DFT results

As measured, WN (P-6m2) has a bulk modulus of 383 GPa. Within PBE, tungsten mononitride (space group P6_3mc) is found to have a bulk modulus of 303 GPa.

Within PBEsol, a 2D slab of TiPtSe2Te2 (+2% uniaxial strain along a shortest lattice vector) (remark: doubtful) is found to have a work function of 4.35 eV.

Within PBE, ordered Ba0.5Sr0.5HfO3 (space group P4/mmm) (+1% uniaxial strain along [010]) is found to have a hole mass (harmonic mean over directions) of 1.241 m_e, an energy relative to the unstrained cell of 0.995 meV/atom and a uniaxial stress, positive in tension of 2.365 GPa.

Within r2SCAN, Ba4Cr3O10 (space group I4/mmm) is found to have a largest spin moment on one atom of 2.420 μB.

In experiments on TaRuSb (F-43m), a = 6.135 Å (experimental value quoted from Evers et al.). TaRuSb (space group F-43m) was studied in PBE, where its density equals 11.36 g/cm³, its mean distance to the nearest neighbour equals 2.677 Å, its lattice constant a equals 6.181 Å and its mean distance from the Ta site to its 4 nearest neighbours equals 2.677 Å.

Within Buckingham (force field), rutile titanium(IV) oxide (space group P4_2/mnm) (+1% uniaxial strain along [001]) is found to have an energy relative to the unstrained cell of 1.140 meV/atom and a uniaxial stress, positive in tension of 3.601 GPa.

Cd2ZnTe3 (space group P3m1) (P3m1 order with 33% unlike pairs) was studied in bond-order (force field), where its volume equals 31.8 Å³ per atom.

Ba3CdF8 (space group Pm) was studied in PBE, where its volume equals 17.9 Å³ per atom.

Within PBEsol, RuNi2Ge (space group Fm-3m) (remark: doubtful: it includes the strain energy of another functional's geometry) is found to have an energy of formation of 0.09 eV per atom.

Within LDA, ordered Hg0.375Zn0.625S (space group Pm) (+3% uniaxial strain along [010]) is found to have a mean electron mass of 0.10 electron masses.

ScV (space group R-3m) was studied in MACE-MPA-0 (machine-learned potential), where its energy of formation equals 0.42 eV per atom.

Within PBEsol, TiWCr2C2 (space group P4mm) (+1.5% uniaxial strain along [110], other dimensions held) is found to have a mean distance to the nearest neighbour of 1.980 Å, a shortest distance from W to its first shell of neighbours of 2.096 Å and a longest distance from W to its first shell of neighbours of 2.168 Å.

Within PET-OMat-S (machine-learned potential), Ti4AlC2Sn (space group P-6m2) is found to have a volume of 14.5 Å³ per atom.

Within optB88-vdW, NaNb4O5F (space group P4/mmm) is found to have a density of states within about 0.4 eV of the Fermi level of 0.238 states/eV per atom.

Measurements on unstrained SiC (3-layer polytype, F-43m) find a highest zone-centre phonon of 795 cm⁻¹ (Raman). Within PBE, 2H-SiC (space group P63mc) (+0.5% uniaxial strain along [0001]) (remark: without LO-TO splitting) is found to have a top optical phonon of 808 cm⁻¹.

Within PBEsol, Ge7Si (space group Cmm2) (+2% biaxial strain in the (001) plane) is found to have a volume of 23.2 Å³ per atom.

Within PBEsol, FeCoMn2 (space group Fm-3m) is found to have a lattice constant a of 5.578 Å, a density of 8.600 g/cm³ and a mean distance to the nearest neighbour of 2.415 Å.

Within HSE06, Si2N2O (space group Cmc21) is found to have a calculated smallest direct gap of 6.562 eV.

Within r2SCAN+rVV10, Ti2CSe2 (space group I4/mmm) (remark: without LO-TO splitting) is found to have a top optical phonon of 535 cm⁻¹.

Within GFN1-xTB (tight binding), a sheet of MoSSe (+1.2% biaxial strain in its plane) (remark: without LO-TO splitting) is found to have a top optical phonon of 375 cm⁻¹.

Experimentally, BiFeO3 (perovskite) has a saturation moment per atom of 0.01 μB (in a saturating field, 5 K, weak ferromagnetism of canted antiferromagnet, epitaxial film, SQUID magnetometry). rhombohedral bismuth iron oxide (space group R3c) was studied in HSE06 (remark: not the ground state), where its net moment equals 1.00 μB per atom.

Experiment gives unstrained TiN (Fm-3m) a volume of 9.49 Å³/atom (diffraction). Within GFN1-xTB (tight binding), titanium(III) nitride (+1% uniaxial strain along [001]) is found to have a volume of 9.2 Å³ per atom.

Ta4O5S5 (space group P-1) was studied in PBEsol, where its density equals 4.915 g/cm³, its mean distance to the nearest neighbour equals 2.058 Å, its lattice constant a equals 5.617 Å, its lattice constant b equals 6.077 Å, its lattice constant c equals 10.01 Å and its mean distance from the Ta site to its first shell of neighbours equals 1.943 Å.

In the lab, unstrained CaF2 (fluorite, Fm-3m) shows a smallest direct gap of 11.7 eV (single crystal, Γ15-Γ1 interband transition, above exciton peak, reflection spectra). Within HSE06@PBE, cubic calcium difluoride (-1% biaxial strain in the (001) plane) is found to have a calculated smallest direct gap of 9.822 eV.

Within PBE, ordered Cs0.5Li0.5Te0.25Se0.75 (space group P3m1) (at 0.5 GPa) (remark: doubtful) is found to have a lattice constant c of 11.78 Å and a mean distance to the nearest neighbour of 2.948 Å.

Zn3SeTe2 (space group I-4m2) was studied in LDA, where its calculated band gap equals 1.05 eV.

TaW2Mo3 (space group Pm) (-1.5% uniaxial strain along [100]) was studied in PBEsol, where its density of states within about 0.2 eV of the Fermi level equals 0.452 states/eV per atom, its energy relative to the unstrained cell equals 3.627 meV/atom and its uniaxial stress, positive in tension equals -4.843 GPa.

Within PET-MAD-S 1.6 (machine-learned potential), Hf4CN3 (space group Pm-3m) (-1% biaxial strain in the (001) plane) is found to have a volume of 11.7 Å³ per atom.

Within PBE0@PBE, Na5SrCaP3 (space group I-4m2) is found to have a calculated band gap of 1.87 eV.

Within PBE+D3(BJ), ordered In0.5Al0.25Ga0.25S0.25Se0.75 (space group P3m1) is found to have a lattice constant a of 3.834 Å, a lattice constant c of 16.35 Å, a density of 4.749 g/cm³ and a mean distance to the nearest neighbour of 2.535 Å.

In the lab, Fe3RhN (Pm-3m) shows a net moment of 1.66 μB/atom (from the saturation magnetisation). Fe3RhN (space group Pm-3m) was studied in r2SCAN, where its net moment equals 1.92 μB per atom.

As measured, FePO4 (Pnma) has an ordered moment of 4.15 μB (for Fe, at 2 K, by neutron diffraction, on a powder). Within PBEsol, ferric orthophosphate (space group Cmcm) (-1% biaxial strain in the (001) plane) is found to have a largest spin moment on one atom of 3.867 μB.